Formula & Symmetry & Case & Theory & Remark & Calculated bandgap energy [eV] & measured \\
\hline
InAl5As3Bi3 & P3m1 & - & SOGGA11-X & - & 1.69 & - \\
K2TaRuO6 & Fm-3m, cubic & - & r2SCAN-L & not the ground state & 0.00 & - \\
Ni8N & Fm-3m & spins alternating (001) planes & PBEsol & - & 0.00 & - \\
In4Pd6SnPb & C2/m & - & HISS & - & 0.00 & - \\
TiPt8 & I4/mmm & - & LDA & - & 0.00 & - \\
Zn2GaMg & Pmma, orthorhombic & - & HISS & - & 0.00 & - \\
NaLiZnS2 & P3m1, trigonal & - & PBEsol & - & 1.84 & NaLiZnS2 (alloy, P-3m1): band gap 3.41 eV (UV-Vis transmission) \\
beta-cobalt tetraborate & - & spins antiparallel between neighbouring (001) planes & HSE06 & - & 5.09 & - \\